First-principles data

formula & symmetry & theory & compression modulus [GPa] & experimental value \\
\hline
CaPb2O2Br2 & C2/m & r2SCAN+rVV10 & 30 & - \\
Cs$_4$IrSi$_{22}$ (cesium iridium silicide) & P4$_2$/mmc & DFT (r2SCAN) & 69 & - \\
Hf$_{12}$Ti$_{35}$Be intermetallic & Amm2 & DFT (r2SCAN) & 114 & - \\
GaIn$_3$Zn$_4$As$_4$Te$_4$ & Cm & r2SCAN+rVV10 & 57 & - \\
CaIr2B2 & Fddd & r2SCAN+rVV10 & 192 & - \\
Li$_3$Hf$_9$N$_{11}$ (lithium hafnium nitride) & P2/m & DFT (r2SCAN) & 217 & - \\
merenskyite (palladium ditelluride) & - & r2SCAN+D4 & 61 & bulk modulus = 59 GPa (trigonal layered CdI2-type, powder, 300 K, high-pressure XRD) \\
YFe$_2$Si$_3$ (yttrium iron silicide) & P$\bar{3}$m1 & DFT (r2SCAN) & 132 & - \\
Sn$_3$SiO$_5$ & Cc & DFT (r2SCAN) & 30 & - \\
Hf$_2$KGeTe$_2$ & P6$_3$/mmc & r2SCAN+rVV10 & 58 & - \\
AgCuRu$_2$ZrSc$_2$ & I4mm & DFT (r2SCAN) & 140 & - \\
Ru$_2$Er$_3$Ge$_2$Si & Cmcm & DFT (r2SCAN) & 117 & - \\
Rb$_2$CuSb (rubidium copper antimonide) & Cmcm & DFT (r2SCAN) & 17 & - \\
YCo$_3$Ga$_2$ intermetallic & Cmmm & DFT (r2SCAN) & 118 & - \\
Sc$_2$BO$_2$ & R$\bar{3}$m & DFT (r2SCAN) & 158 & - \\
PdBi$_3$ intermetallic & P2/c & DFT (r2SCAN) & 66 & - \\
TiSe$_3$ (titanium triselenide) & P2$_1$/m & r2SCAN+rVV10 & 39 & - \\
V$_2$TeO$_7$ & P2$_1$2$_1$2$_1$ & DFT (r2SCAN) & 14 & - \\
Ni2IrPt2 & I4mm & DFT (r2SCAN) & 254 & - \\
Cs2W3O8F4 & C2 & DFT (r2SCAN) & 34 & - \\
alpha-PbO2-type manganese difluoride & - & r2SCAN+U & 81 & MnF2 (P42/mnm): bulk modulus = 88 GPa \\
U$_2$AlC (uranium aluminum carbide) & P6$_3$/mmc & DFT (r2SCAN) & 92 & - \\
Ca7Al4Ge6 & Cmmm & DFT (PBEsol) & 52 & - \\
Ga$_4$Zn$_3$CdSb$_4$Te$_4$ & Pm & r2SCAN+rVV10 & 52 & - \\
Cr$_6$CsGe$_5$Te$_{18}$ & P$\bar{3}$m1 & r2SCAN+rVV10 & 13 & - \\
Zn$_3$N$_2$ (trizinc dinitride) & R$\bar{3}$m & DFT (r2SCAN) & 115 & - \\
two-layer pseudowollastonite (monocalcium silicate) & C2/c & DFT (r2SCAN) & 89 & bulk modulus = 81 GPa (single crystal, single-crystal XRD in diamond anvil cell to 10 GPa) \\
CdScHf$_2$N$_2$ (cadmium scandium hafnium nitride) & P6$_3$/mmc & DFT (LDA) & 172 & - \\
Ta$_5$GaSi$_3$ (tantalum gallium silicide) & Pnma & DFT (r2SCAN) & 208 & - \\
Ba$_3$Ru$_2$O$_9$ (barium ruthenium oxide) & R$\bar{3}$c & DFT (r2SCAN) & 79 & - \\
Ca$_6$Lu$_2$O$_9$ (calcium lutetium oxide) & P$\bar{3}$m1 & DFT (r2SCAN) & 127 & - \\
CoRuAl$_2$ intermetallic & Fm$\bar{3}$m & DFT (r2SCAN) & 184 & - \\